Computed values

SnPt4Se10 (C2/m), at 3 GPa by HSE06+D3(BJ) → calculated band gap 0.00 eV
NaSnF2Br (P2_1/m), on the lattice of NaSnF2Cl by HSE06 → mean distance to the nearest neighbour 2.324 Å, mean distance from the Br site to its 9 nearest neighbours 3.171 Å
Si5C3 (P-4m2), on the lattice of Ge5C3 by r2SCAN → reflectance at 589 nm 27.74 %, refractive index at 589 nm 3.070, extinction coefficient at 589 nm 0.655, refractive index at 193 nm 1.478, extinction coefficient at 193 nm 2.872
beta-TeO3, +6.75% shear strain between [1-100] and [11-20] by TPSSh → calculated band gap 2.38 eV; vs experiment: unstrained TeO3 (VF3-type rhombohedral (phase I, beta-TeO3), R-3c): band gap = 3.25 eV (powder)
K2MgH4 (I4/mmm) by SevenNet-0 (machine-learned potential) → shear modulus (Hill average) 18.77 GPa, Young's modulus (Hill average) 46.35 GPa, elastic constant C11 61.66 GPa, elastic constant C12 16.74 GPa, elastic constant C13 18.77 GPa, elastic constant C33 36.99 GPa
MnTe2 (R-3m) by HSE06 → density of states within about 0.2 eV of the Fermi level 0.316 states/eV per atom, spin polarisation near the Fermi level 62.42 %, largest spin moment on one atom 3.881 μB; vs experiment: MnTe2 (cubic, Pa-3): ordered moment = 5 μB (for Mn, 4.2 K)
C10H12P2O4 (P-1), at 2 GPa by rVV10 → volume 9.3 Å³/atom
YB12 (Fm-3m) by OFR2 → formation energy -0.27 eV/atom
LaHfNO2 (Pmma), at 7.5 GPa by PBEsol → hole mass (harmonic mean over directions) 0.567 m_e
Nb3CrN3 (Immm) by SevenNet-l3i5 (machine-learned potential) → formation energy -0.73 eV/atom
La2Au2AlInGa4 (Pmm2) by MACE-MPA-0 (machine-learned potential) → bulk modulus 75 GPa
Cs3WO8 (I-42m) by TM (remark: doubtful: it includes the strain energy of another functional's geometry) → formation energy -1.24 eV/atom
K2RuF6 (P-3m1) by LDA → net magnetic moment 0.22 μB/atom
LiAg2TaSe4 (I-4), -4.5% uniaxial strain along [100] by PBEsol → volume 24.9 Å³/atom
CrBiTe2 (R-3m) by PBEsol → density of states within about 0.4 eV of the Fermi level 0.450 states/eV per atom, largest spin moment on one atom 2.838 μB
Al2Se3 (Pna2_1) by evGW0@PBEsol → calculated band gap 1.85 eV; vs experiment: Al2Se3 (α): band gap = 3.1 eV
rhombohedral S, -0.75% biaxial strain in the (11-20) plane by rev-vdW-DF2 → median energy of the optical transitions 4.744 eV, energy relative to the unstrained cell 0.325 meV/atom, mean in-plane stress, positive in tension -0.231 GPa
FeHf2Ga2 (P4/mbm) by MS-PBEl → formation energy -0.43 eV/atom
Pt2NiSi (Fmmm) by MS1 (remark: doubtful: it includes the strain energy of another functional's geometry) → formation energy -0.50 eV/atom
Ni3Sb4 (C2/m) by PBEsol+DMFT → calculated band gap 0.00 eV
ordered Al0.75Ga0.25O (C2), +2% biaxial strain in the (001) plane by HSE06 → calculated smallest direct gap 3.790 eV, median energy of the optical transitions 8.179 eV, energy relative to the unstrained cell 9.501 meV/atom, mean in-plane stress, positive in tension 5.884 GPa
Mg2CdS2Te (Cmc2_1), on the lattice of Mg2ZnS2Te by HSE06 → mean distance to the nearest neighbour 2.471 Å, mean distance from the Cd site to its 4 nearest neighbours 2.645 Å
Cu5Zn2Al (I4/mmm) by PBEsol (remark: without LO-TO splitting) → highest zone-center phonon frequency 301 cm-1
AgCu3Sn3 (I4mm) by HSE06 → calculated band gap 0.00 eV